Simulation summary

rock-salt strontium monosulfide (Fm3̄m, No. 225), geometry optimized at the r²SCAN+rVV10 level
functional: G0W0 from r²SCAN
theoretical energy band gap: 4.4 eV
measured: band gap 4.3 eV (face-centred cubic)

spinel MnFe2O4 (Fd-3m)
functional: r²SCAN+D4
unit-cell parameter a: 8.456 Å
measured: a = 8.5 Å (spinel, bulk)

kesterite CZGeS (I4̄, No. 82), r2SCAN-optimized structure
functional: r²SCANh
theoretical energy band gap: 1.7 eV
measured: band gap 2.25 eV (single crystal, spectroscopic ellipsometry at room temperature)

Ta₂NiS₅ (tantalum nickel sulfide) (Cmcm, No. 63)
functional: r²SCAN+D3
E_f: -1.1 eV/atom

Mn₃Sn (P6₃/mmc, No. 194)
functional: rVV10
compression modulus: 144 GPa
measured: bulk modulus 64.5 GPa (hexagonal kagome, antiferromagnetic, single crystal, 300 K, resonant ultrasound spectroscopy)

MoF₅ (molybdenum(V) fluoride) (C2/m, No. 12)
functional: HSEsol
remark: it relaxed far from the starting structure
V/N: 18 A^3/atom
measured: volume 14.65 Å³/atom (diffraction)

Mo₂BC (molybdenum boron carbide) (Cmcm, No. 63)
functional: r²SCAN0
shear modulus (isotropic average): 220 GPa
isotropic modulus of elasticity E: 551 GPa
orientation-averaged Poisson's ratio: 0.250
elastic stiffness constant C11: 631 GPa
elastic stiffness constant C12: 232 GPa
elastic stiffness constant C13: 229 GPa
measured: Young's modulus 460 GPa (orthorhombic)

EuIr₂Si₂ (I4/mmm, No. 139)
functional: RPBE
V/N: 18 A^3/atom
measured: volume 16.78 Å³/atom (diffraction)

monoclinic molybdenum(IV) oxide
functional: B3LYP
E_f: -2.1 eV/atom
measured: formation enthalpy -588.9 kJ/mol (298 K)

B2 ScAg
functional: DFT (PBEsol)
E_f: -0.3 eV/atom
measured: formation enthalpy -52.5 kJ/mol

KAg₂PS₄ (I4̄2m, No. 121)
functional: DFT (PBE)
unit-cell parameter a: 6.614 Å
c: 8.587 Å
measured: a = 6.647, c = 8.169 Å (diffraction)

Ba₂TbNbO₆ (I4/m, No. 87)
functional: HSE06+D3
remark: of the electrons alone, at long wavelengths
index of refraction: 2.06
birefringence: 0.0160